NiGa2S4 (nickel gallium sulfide) in C2/m, no. 12 by optB86b-vdW → maximum local spin moment 1.135 Bohr magnetons
HoCo3B2 in P6/mmm, no. 191, +1.5% axial strain in the [11-20] direction by HSE → calculated bandgap energy 0.0 eV
h-boron nitride in P6_3/mmc, no. 194 by r2SCAN+rVV10 → a-axis lattice constant 2.502 Å, c-axis length 6.459 Å, ρ 2.353 g cm⁻³, average nearest-neighbor distance 1.445 Å, minimum first-shell distance around N 1.445 Å, largest N–ligand distance in the first coordination shell 1.445 Å [experiment: a = 2.51, c = 6.69 Å (hexagonal, graphite type, 298 K), density 2.25 g/cm³ (graphite-like, crystal specific gravity)]
InGa3PSb3 in P3m1 by PET-OMAD-S (machine-learned potential) (remark: without LO-TO splitting) → highest optical phonon frequency at Γ 304 cm^-1
CsK2ScP2O8 in P-3m1, no. 164, -1.2% axial strain in the [11-20] direction by r²SCAN → average volume per atom 15 Å³/atom [experiment: unstrained CsK2ScP2O8 (P-3m1): volume 14.72 Å³/atom (293 K, diffraction)]
Y2Co2In in Immm, no. 71 by HSE → net magnetic moment μ 0.5 μB per atom
V3Te in Pm-3n, no. 223 by DFT-LDA → min. optical phonon freq. at Γ (imag. as negative) 125.2 cm^-1
LaCuIn2Si in Imm2, no. 44 by r²SCAN → electronic DOS in a window of about ±0.2 eV centered on the Fermi energy 0.446 states/eV per atom
Ba2PCl in R-3m, no. 166 by optB88-vdW (remark: doubtful) → directionally averaged hole effective mass (harmonic mean) 1.334 m0
NbMoRu in P4/nmm by r²SCAN → E_f -0.1 eV per atom
Ca3Y2ScPt6 in C2, no. 5 by SevenNet-l3i5 (machine-learned potential) → shear modulus (VRH average) 24.99 GPa, E_Hill 68.70 GPa, Γ-point frequency of the computational cell's topmost phonon branch 202.8 cm^-1, CaYPt2–CaScPt2 mixing energy (Amm2 endmembers as reference) -1.137 meV per atom, VRH Poisson's ratio 0.375, polycrystalline longitudinal elastic wave velocity vl 3.627 km s⁻¹
Na2SnO3 (sodium stannate) in C2/c, no. 15 by r2SCAN+D3(BJ) → min. optical phonon freq. at Γ (imag. as negative) 114.9 cm^-1, mean high-frequency relative permittivity 2.898, n_avg (long-wavelength limit, mean over directions) 1.702
Cd2BeSeTe2 in P3m1, no. 156 by PET-OMAD-S (machine-learned potential) (remark: without LO-TO splitting) → highest optical phonon frequency at Γ 506 cm^-1
HfPt2Cu in P4/mmm by GGA-PBEsol → c13 171.2 GPa, c33 328.2 GPa, c44 52.76 GPa, unscreened plasma energy averaged over polarisation directions 4.239 eV, ħω_p,ab 3.208 eV, unscreened plasma frequency along c 5.772 eV
ordered Al0.25In0.75P0.75Sb0.25 in Pm, no. 6, +1.2% axial strain in the [100] direction by TASK → calculated bandgap energy 1.2 eV
Ni7Ge in Fm-3m, no. 225, +2.4% (001) biaxial strain by optB88-vdW → electronic DOS in a window of about ±0.2 eV centered on the Fermi energy 1.347 states/eV per atom, degree of spin polarisation around EF -60.51 %, maximum local spin moment 0.516 Bohr magnetons
ordered PbBrI0.75Cl0.25 in Cm, no. 8 by r2SCAN+rVV10 → conduction-band effective mass 0.44 m0
α-MnSe in Fm-3m by TPSS (remark: not the ground state) → average volume per atom 20 Å³/atom [experiment: volume 20.66 Å³/atom (diffraction)]
YSi2 in P6/mmm, +2.4% uniaxial strain along [1-100] by HSE → electronic DOS in a window of about ±0.2 eV centered on the Fermi energy 0.478 states/eV per atom, average electron speed at the Fermi level 7.371 10⁵ m/s, uniaxial stress (+ tensile, − compressive) -5.337 GPa
Si2N2O in Cmc21, -1.5% uniaxial strain along [001], other dimensions held by GGA-PBEsol → calculated bandgap energy 5.1 eV
RhNiZn2 in P4/mmm, no. 123 by HSE (remark: without LO-TO splitting) → highest optical phonon frequency at Γ 268 cm^-1
ordered Hg0.8Mg0.2S0.8Se0.2 in R3m, no. 160 by HSE → conduction-band effective mass 0.08 m0
ordered Mg0.5Hg0.5SnP2 in I-4, no. 82, -1.6% axial strain in the [001] direction by HSE → calculated bandgap energy 1.3 eV
Cu2ZnSiS3Se in Cm, no. 8 by r2SCAN+SOC → calculated bandgap energy 1.4 eV
ordered In0.2Ga0.6Al0.2N in R3m, no. 160, +1.6% (0001) biaxial strain by HISS → calculated bandgap energy 2.8 eV
AgAlTe2 (silver aluminum telluride) in P-4m2, no. 115 by GGA-PBEsol → average volume per atom 30 Å³/atom [experiment: AgAlTe2 (I-42d): volume 29.31 Å³/atom (diffraction)]
ordered Zr0.75Ti0.25O2 in P-43m, no. 215, -1.6% (001) biaxial strain by TASK → calculated min. direct gap 4.404 eV
WIr4Al5 in P4/mmm, no. 123 by DFT-LDA (remark: doubtful: it includes the strain energy of another functional's geometry) → E_f -0.8 eV per atom
Te2P2S in R-3m by DFT-LDA → conduction-band effective mass 0.09 m0
PoAlGaO4 in I-4m2, no. 119 by BLYP → calculated min. direct gap 1.052 eV
TiRh7 in Fm-3m, no. 225, +1% (001) biaxial strain by GFN1-xTB (tight binding) → min. optical phonon freq. at Γ (imag. as negative) 98.53 cm^-1
Y4AsBi3 in Cmmm, no. 65 by LAK → calculated bandgap energy 0.0 eV